Calculated properties

When TiNb2V2O6 in No. 63 (double counting: following, bands: r2scan, kelvin: 600, wavelength: 633) is calculated with r2SCAN+DMFT at 600 K with no U on the anions, paramagnetic, at long wavelengths, the DMFT refractive index n in the long-wavelength limit is 3.24.
When alpha-LiGaO2 in R-3m is calculated with r2SCANh, the volume per atom is 8.7 A^3/atom. Experiment gives LiGaO2 (Pna21) a volume of 10.75 Å³/atom (diffraction).
When Nb6PbTe in No. 129 is calculated with r2SCAN with the coupling to phonons, the r2SCAN Sommerfeld coefficient is 23.42 mJ/(mol K²).
We ran HSE06 on Zr2N2Te in No. 164 and found that its mass per unit volume is 6.79 g/cm³ and its formation energy with respect to competing phases is 8 meV atom⁻¹.
We ran r²SCAN on Pd8Zn9(110) surface in No. 71 and found that its vacuum work function is 4.71 eV.
When BaLa2In2O7 in P42/mnm is calculated with r²SCAN, the incompressibility is 135 GPa.
When CsIn5(TeO3)4Br8 in No. 1 is calculated with r²SCAN, the clamped-ion permittivity ε∞ computed with the r2SCAN functional is 3.71.
When ordered ScGa0.5Al0.5 in No. 38 is calculated with r²SCAN (remark: the magnetic order is undecided), the maximum local moment m_max is 0.19 μ_B, the magnetization is 0.00 T, the unsigned degree of spin polarisation at EF is 0.00 % and the energy change from FM to the most stable non-FM ordering is -1 meV per magnetic atom.
When Mn5Co6Ge in No. 71 is calculated with r²SCAN, the ΔHf is -0.17 eV per atom.
We ran r²SCAN on Zr3TiO8 in I-42m and found that its εs is 38.4.
We ran r²SCAN on BaInO in No. 57 and found that its mass per unit volume is 6.41 g/cm³, its formation energy with respect to competing phases is 75 meV atom⁻¹, its cohesive energy is 4.22 eV per atom and its D(EF) is 0.17 per eV per atom.
When YSbTe4 in No. 6 is calculated with optB86b-vdW, the net magnetic moment μ is 0.00 Bohr magnetons per atom.
When Zr6SnTe2 in No. 189 (spin-paired calculation) is calculated with r2SCAN+rVV10, the ΔHf is -0.62 eV per atom.
We ran r2SCAN+U on SmCuO2 in No. 166 and found that its mass per unit volume is 6.18 g/cm³ and its formation energy with respect to competing phases is 20 meV atom⁻¹.
We ran r2SCAN+rVV10 on Rb2Sn2O3 in No. 199 and found that its volume per atom is 22.5 A^3/atom. In the lab, Rb2Sn2O3 (R-3m) shows a volume of 23.07 Å³/atom (diffraction).
We ran r²SCAN on W3MoAl4B4 in No. 44 and found that its incompressibility is 239 GPa.
We ran r2SCAN+rVV10 on Ba2PtIn2BiAs2(11-22) surface in No. 156 (remark: perhaps lowered by a distortion) and found that its surface energy per unit area is 0.76 J m⁻².
We ran r²SCAN on ScWC2 in No. 194 and found that its ΔHf is -0.45 eV per atom.
When LiCrSb4O8 in No. 117 (gap: HSE06, wavelength: 193, period: 100, width: 30, height: 150) is calculated with r2SCAN with the gap of HSE06, with independent particles, the 193 nm refractive index (RI) of the film is 2.41 and the k (film, λ = 193 nm) is 1.13.
We ran r2SCAN+D4 on arsenic triselenide in No. 166 and found that its shear modulus is 24 GPa and its elastic modulus is 60 GPa. Experiment gives As2Se3 (amorphous) a shear modulus of 8 GPa. Experiment gives As2Se3 (amorphous, glass) a Young's modulus of 18.3 GPa.
When V2SiO5 in No. 2 is calculated with r2SCAN+U, the theoretical minimum vertical gap between the valence and conduction bands is 1.40 eV.
When AgGaAl2Sb2Te2 in No. 115 is calculated with r2SCAN+rVV10, the mass per unit volume is 5.13 g/cm³, the formation energy with respect to competing phases is 18 meV atom⁻¹ and the cohesive energy is 3.33 eV per atom.
When CuNi3O4 in Cmmm is calculated with r2SCAN+U, the incompressibility is 198 GPa.
We ran HSE06 on KInHf2N4 in No. 166 and found that its net magnetic moment μ is 0.00 Bohr magnetons per atom.